Calculated properties

When rock-salt silver bromide is calculated with PET-OMat-S (machine-learned potential), the polycrystalline longitudinal sound velocity is 2.845 km s⁻¹, the transverse elastic wave velocity in the polycrystal is 1.204 km s⁻¹ and the θ_D from the mean sound velocity is 138.9 K. Measurements on it find a longitudinal speed of sound of 3.06 km/s (low temperature, LA phonon velocity near zone centre) and a Debye temperature of 144 K (298 K, calorimetric, room temperature fit).
When Ba3PbO (space group Pm-3m, no. 221) (with the lattice vectors of Sr3PbO) is calculated with MACE-MPA-0 (machine-learned potential), the polycrystalline longitudinal sound velocity is 4.133 km s⁻¹, the transverse elastic wave velocity in the polycrystal is 2.270 km s⁻¹ and the θ_D from the mean sound velocity is 248.2 K.
We ran MACE-MPA-0 (machine-learned potential) on L12 TiPt3 (space group Pm-3m) (on the lattice of VPt3) and found that its polycrystalline longitudinal sound velocity is 4.983 km s⁻¹, its transverse elastic wave velocity in the polycrystal is 2.631 km s⁻¹ and its θ_D from the mean sound velocity is 354.2 K.
We ran PET-OMAD-S (machine-learned potential) on RbW2O6 (space group Fm-3m, no. 225) and found that its polycrystalline longitudinal sound velocity is 7.174 km s⁻¹, its transverse elastic wave velocity in the polycrystal is 4.152 km s⁻¹ and its θ_D from the mean sound velocity is 583.1 K.
When SrEu3O4 (space group Pm-3m) (on the lattice of BaEu3O4) is calculated with MACE-MPA-0 (machine-learned potential), the polycrystalline longitudinal sound velocity is 4.144 km s⁻¹, the transverse elastic wave velocity in the polycrystal is 2.576 km s⁻¹ and the θ_D from the mean sound velocity is 322.1 K.
We ran DFT (PBEsol) on beta-tin(II) telluride and found that its polycrystalline longitudinal sound velocity is 3.673 km s⁻¹, its transverse elastic wave velocity in the polycrystal is 2.169 km s⁻¹ and its θ_D from the mean sound velocity is 227.5 K. In experiments on it, the longitudinal speed of sound is 3250 m/s (ultrasonic pulse echo), the transverse speed of sound is 1750 m/s (ultrasonic pulse echo) and the Debye temperature is 132 K (cubic).
When cubic cadmium telluride (space group F-43m, no. 216) (with the lattice vectors of HgTe) is calculated with MACE-MPA-0 (machine-learned potential), the polycrystalline longitudinal sound velocity is 2.992 km s⁻¹, the transverse elastic wave velocity in the polycrystal is 1.494 km s⁻¹ and the θ_D from the mean sound velocity is 149.7 K. Experiment gives unstrained CdTe (F-43m) a Debye temperature of 160 K (calorimetric, limit T to 0 K). Experiment gives unstrained CdTe (zincblende, F-43m) a longitudinal speed of sound of 3.35 km/s and a transverse speed of sound of 1.7 km/s (300 K).
We ran GFN1-xTB (tight binding) on GaAs (gallium arsenide) (space group Pa-3, no. 205) (with the lattice vectors of InAs) and found that its polycrystalline longitudinal sound velocity is 3.740 km s⁻¹, its transverse elastic wave velocity in the polycrystal is 2.243 km s⁻¹ and its θ_D from the mean sound velocity is 255.9 K. When unstrained GaAs (F-43m) is measured, the transverse speed of sound is 3.35 km/s (single crystal, 300 K, piezoelectrically active shear mode) and the Debye temperature is 360 K (300 K). When unstrained GaAs (cubic, F-43m) is measured, the longitudinal speed of sound is 5.2 km/s.
When Li2FeO2 (space group Immm, no. 71) is calculated with DFT (PBEsol), the polycrystalline longitudinal sound velocity is 6.894 km s⁻¹, the transverse elastic wave velocity in the polycrystal is 3.866 km s⁻¹ and the θ_D from the mean sound velocity is 608.1 K.
When Ni3Sb (space group Pm-3m, no. 221) is calculated with SevenNet-l3i5 (machine-learned potential), the polycrystalline longitudinal sound velocity is 5.019 km s⁻¹, the transverse elastic wave velocity in the polycrystal is 2.429 km s⁻¹ and the θ_D from the mean sound velocity is 346.4 K.
We ran PET-OMat-S (machine-learned potential) on antiperovskite Sc3SnC and found that its polycrystalline longitudinal sound velocity is 6.629 km s⁻¹, its transverse elastic wave velocity in the polycrystal is 4.101 km s⁻¹ and its θ_D from the mean sound velocity is 507.7 K.
When NbCo (space group Pm-3m) is calculated with PET-OMat-S (machine-learned potential), the polycrystalline longitudinal sound velocity is 5.273 km s⁻¹, the transverse elastic wave velocity in the polycrystal is 2.300 km s⁻¹ and the θ_D from the mean sound velocity is 315.0 K.
When Y2CaSe4 (space group Fd-3m, no. 227) is calculated with MACE-MPA-0 (machine-learned potential), the polycrystalline longitudinal sound velocity is 3.637 km s⁻¹, the transverse elastic wave velocity in the polycrystal is 1.382 km s⁻¹ and the θ_D from the mean sound velocity is 147.9 K.
When zincblende magnesium telluride is calculated with PET-OMat-S (machine-learned potential), the polycrystalline longitudinal sound velocity is 3.369 km s⁻¹, the transverse elastic wave velocity in the polycrystal is 1.535 km s⁻¹ and the θ_D from the mean sound velocity is 158.1 K.
When zinc-blende Si0.5Ge0.5 is calculated with GFN1-xTB (tight binding), the polycrystalline longitudinal sound velocity is 5.964 km s⁻¹, the transverse elastic wave velocity in the polycrystal is 3.290 km s⁻¹ and the θ_D from the mean sound velocity is 383.0 K.
When Ba2SnPbO6 (space group Fm-3m, no. 225) is calculated with MACE-MPA-0+D3(BJ) (machine-learned potential), the polycrystalline longitudinal sound velocity is 5.427 km s⁻¹, the transverse elastic wave velocity in the polycrystal is 3.055 km s⁻¹ and the θ_D from the mean sound velocity is 408.4 K.
When RhSb3 (rhodium triantimonide) (space group Im-3, no. 204) is calculated with DFT (PBE), the polycrystalline longitudinal sound velocity is 4.574 km s⁻¹, the transverse elastic wave velocity in the polycrystal is 2.626 km s⁻¹ and the θ_D from the mean sound velocity is 294.3 K.
We ran PET-OMat-S (machine-learned potential) on InCo (space group Pm-3m, no. 221) and found that its polycrystalline longitudinal sound velocity is 4.383 km s⁻¹, its transverse elastic wave velocity in the polycrystal is 2.189 km s⁻¹ and its θ_D from the mean sound velocity is 294.9 K.
When LuIn3 (space group Pm-3m, no. 221) (with the lattice vectors of LaIn3) is calculated with MACE-MPA-0 (machine-learned potential), the polycrystalline longitudinal sound velocity is 2.437 km s⁻¹, the transverse elastic wave velocity in the polycrystal is 1.450 km s⁻¹ and the θ_D from the mean sound velocity is 158.3 K. As measured, unstrained LuIn3 (AuCu3 type, Pm-3m) has a Debye temperature of 151 K (single crystal, Bloch-Grüneisen fit to resistivity).
We ran PET-OMat-S (machine-learned potential) on B2 CoGa (space group Pm-3m) and found that its polycrystalline longitudinal sound velocity is 5.283 km s⁻¹, its transverse elastic wave velocity in the polycrystal is 2.559 km s⁻¹ and its θ_D from the mean sound velocity is 374.3 K.
We ran MACE-MPA-0 (machine-learned potential) on HfZr3N4 (space group Pm-3m) (on the lattice of HfTi3N4) and found that its polycrystalline longitudinal sound velocity is 8.475 km s⁻¹, its transverse elastic wave velocity in the polycrystal is 4.209 km s⁻¹ and its θ_D from the mean sound velocity is 648.4 K.
When LaTe (lanthanum monotelluride) (space group Pm-3m, no. 221) is calculated with DFT-LDA, the polycrystalline longitudinal sound velocity is 3.929 km s⁻¹, the transverse elastic wave velocity in the polycrystal is 2.166 km s⁻¹ and the θ_D from the mean sound velocity is 233.8 K. In experiments on LaTe (NaCl type, Fm-3m), the Debye temperature is 175 K (calorimetric, from specific heat at helium temperatures).
We ran EAM (force field) on L12 Ni3Pd (space group Pm-3m, no. 221) and found that its polycrystalline longitudinal sound velocity is 4.965 km s⁻¹, its transverse elastic wave velocity in the polycrystal is 2.533 km s⁻¹ and its θ_D from the mean sound velocity is 368.9 K.
When B2 ruthenium monosilicide is calculated with PET-OMAD-S (machine-learned potential), the polycrystalline longitudinal sound velocity is 6.784 km s⁻¹, the transverse elastic wave velocity in the polycrystal is 3.610 km s⁻¹ and the θ_D from the mean sound velocity is 520.1 K.
When fcc Ir (space group Fm-3m) is calculated with GFN1-xTB (tight binding), the polycrystalline longitudinal sound velocity is 4.167 km s⁻¹, the transverse elastic wave velocity in the polycrystal is 2.315 km s⁻¹ and the θ_D from the mean sound velocity is 309.6 K. Experimentally, it has a longitudinal speed of sound of 5.38 km/s (298 K), a transverse speed of sound of 3050 m/s (fcc) and a Debye temperature of 420 K (calorimetric, limit T to 0 K).
We ran DFT (PBEsol) on L10 CoNi (space group P4/mmm) and found that its polycrystalline longitudinal sound velocity is 6.490 km s⁻¹, its transverse elastic wave velocity in the polycrystal is 3.573 km s⁻¹ and its θ_D from the mean sound velocity is 543.8 K.
When CdSnAs2 (cadmium tin arsenide) (space group R-3m, no. 166) is calculated with DFT (PBEsol), the polycrystalline longitudinal sound velocity is 3.947 km s⁻¹, the transverse elastic wave velocity in the polycrystal is 1.982 km s⁻¹ and the θ_D from the mean sound velocity is 235.0 K. When CdSnAs2 (I-42d) is measured, the transverse speed of sound is 2.06 km/s and the Debye temperature is 223 K (from elastic constants).
When Cs2NaGaF6 (space group Fm-3m, no. 225) is calculated with PET-OMAD-S (machine-learned potential), the polycrystalline longitudinal sound velocity is 3.707 km s⁻¹, the transverse elastic wave velocity in the polycrystal is 2.044 km s⁻¹ and the θ_D from the mean sound velocity is 268.0 K.
We ran MACE-MPA-0+D3(BJ) (machine-learned potential) on Zn2Ta2O7 (space group Fd-3m, no. 227) and found that its polycrystalline longitudinal sound velocity is 5.740 km s⁻¹, its transverse elastic wave velocity in the polycrystal is 3.147 km s⁻¹ and its θ_D from the mean sound velocity is 452.4 K.
We ran DFT (PBE) on L12 ScGa3 and found that its polycrystalline longitudinal sound velocity is 4.473 km s⁻¹, its transverse elastic wave velocity in the polycrystal is 2.447 km s⁻¹ and its θ_D from the mean sound velocity is 312.5 K.
When B20 cobalt monosilicide (space group P213, no. 198) is calculated with DFT (r2SCAN), the polycrystalline longitudinal sound velocity is 7.842 km s⁻¹, the transverse elastic wave velocity in the polycrystal is 4.392 km s⁻¹ and the θ_D from the mean sound velocity is 664.2 K. When CoSi (P213) is measured, the Debye temperature is 625 K (single crystal, from elastic constants, from measured low-temperature elastic constants).
When ordered HgTe0.25Se0.75 (space group P-43m, no. 215) is calculated with Stillinger-Weber (force field), the polycrystalline longitudinal sound velocity is 2.965 km s⁻¹, the transverse elastic wave velocity in the polycrystal is 1.455 km s⁻¹ and the θ_D from the mean sound velocity is 157.5 K.